Simulation summary

* tetragonal InTlSe2 (I4/mcm): HSE elastic stiffness coefficient c33 77.3 GPa, elastic stiffness coefficient c44 9.4 GPa, elastic stiffness coefficient c66 9.8 GPa [experimental value: C33 83.54 GPa (single crystal, ultrasonic pulse-echo overlap), C44 11.88 GPa (single crystal, ultrasonic pulse-echo overlap), C66 11.24 GPa (single crystal, ultrasonic pulse-echo overlap)]
* InBr (Cmcm): PBE0 computed direct band gap 2.61 eV [experimental value: smallest direct gap 2.33 eV (2 K, polarised reflection)]
* dioptase (CuSiO3·H2O): SCAN unit-cell parameter a 14.546 Å, lattice constant c 7.726 Å [experimental value: a = 14.61, c = 7.8 Å (dioptase (phenacite type), 298 K, X-ray diffraction)]
* perovskite KCuF3 (I4/mcm): GGA-PBE (remark: the highest polar mode's) TO(Γ) frequency 459 cm⁻¹